DFT results

Ba2SrB2O6 in #166 by DFT (r2SCAN) → mean atomic volume 15 Å^3/atom
PbSbO2Br in Cmcm by MACE-MPA-0 (machine-learned potential) → mean atomic volume 21 Å^3/atom
ordered Mg0.5Cd0.5SnO3 in #146 by DFT (PBEsol) → mean atomic volume 12 Å^3/atom
SrZnAsH in #156 by DFT (r2SCAN) → mean atomic volume 19 Å^3/atom
TiVGe in #129 by DFT (r2SCAN) → mean atomic volume 15 Å^3/atom
NaAlS2 in #166 by vdW-DF2 → mean atomic volume 23 Å^3/atom
hexagonal-diamond Ge in P63/mmc, -2% uniaxial strain along [1-100] by GFN1-xTB (tight binding) → mean atomic volume 24 Å^3/atom [experiment: unstrained Ge (Fd-3m): volume 22.63 Å³/atom (298 K, diffraction)]
Sr3Ti2ZrO9 in #164, biaxially strained by -2.4% in the (0001) plane by DFT (PBEsol) → mean atomic volume 12 Å^3/atom
HfTiSi in #189 by HISS → mean atomic volume 17 Å^3/atom
CaNiGeSi2 in I4mm by DFT-LDA → mean atomic volume 16 Å^3/atom
ZrSn2C3 in #44 by PET-OMat-S (machine-learned potential) → mean atomic volume 17 Å^3/atom
WC in #11 by r2SCAN-L → mean atomic volume 12 Å^3/atom [experiment: WC (P-6m2): volume 10.38 Å³/atom (diffraction)]
TaB in #63, biaxially strained by -0.8% in the (001) plane by HSEsol → mean atomic volume 11 Å^3/atom [experiment: unstrained TaB (Cmcm): volume 11.21 Å³/atom (diffraction)]
Ir4GeSi in P4/mmm by DFT (PBEsol) → mean atomic volume 15 Å^3/atom
SrPb5Te6 in #12, pressurized to 1.5 GPa by optB88-vdW → mean atomic volume 35 Å^3/atom
ordered Sc0.25In0.25Ga0.5N in #10, +2% axial strain in the [001] direction by DFT (PBEsol) → mean atomic volume 11 Å^3/atom
ordered K0.5Na0.5H2N in #6 by SCAN+rVV10 (remark: doubtful: the cell isn't fully relaxed) → mean atomic volume 12 Å^3/atom
Al4NSb3 in #121, +4.5% axial strain in the [110] direction by DFT (r2SCAN) → mean atomic volume 23 Å^3/atom
MgSc2Te4 in #166 by rVV10 → mean atomic volume 30 Å^3/atom
ordered BeCd0.5Zn0.5O2 in #156 by DFT (PBEsol) → mean atomic volume 10 Å^3/atom
alpha-TeO2 in P41212 by DFT (PBEsol) → mean atomic volume 15 Å^3/atom [experiment: volume 14.66 Å³/atom (diffraction)]
SrBiO3 in R-3 by BEEF-vdW → mean atomic volume 16 Å^3/atom [experiment: SrBiO3 (P21/c): volume 15.38 Å³/atom (diffraction)]
ordered Hf0.5Ti0.5Fe2 in #216 by SevenNet-0 (machine-learned potential) → mean atomic volume 14 Å^3/atom
LuGeTe3 in #162 by rVV10 → mean atomic volume 33 Å^3/atom
V3Mo5 in #123, pressurized to 4 GPa by r2SCAN+rVV10 → mean atomic volume 14 Å^3/atom
ordered BiSBr0.5I0.5 in #25 by SevenNet-l3i5+D3(BJ) (machine-learned potential) → mean atomic volume 33 Å^3/atom
ordered La2Al2Se0.5S0.5 in #12 by PET-MAD-S 1.6 (machine-learned potential) → mean atomic volume 27 Å^3/atom
ordered BaMg0.5Cd0.5ZnSe3 in #12, biaxially strained by +1.6% in the (010) plane by PET-MAD-S 1.6 (machine-learned potential) → mean atomic volume 26 Å^3/atom
PdPtH6 in #148, biaxially strained by -0.8% in the (10-10) plane by DFT (r2SCAN) → mean atomic volume 8 Å^3/atom
ScIrRhSi2 in I-4m2 by r2SCAN-L → mean atomic volume 16 Å^3/atom
ordered LaTa0.5Nb1.5Ir2 in #21 by SG4 → mean atomic volume 21 Å^3/atom
FrRb2Ag3P2 in R-3m by PET-MAD-S 1.6 (machine-learned potential) → mean atomic volume 30 Å^3/atom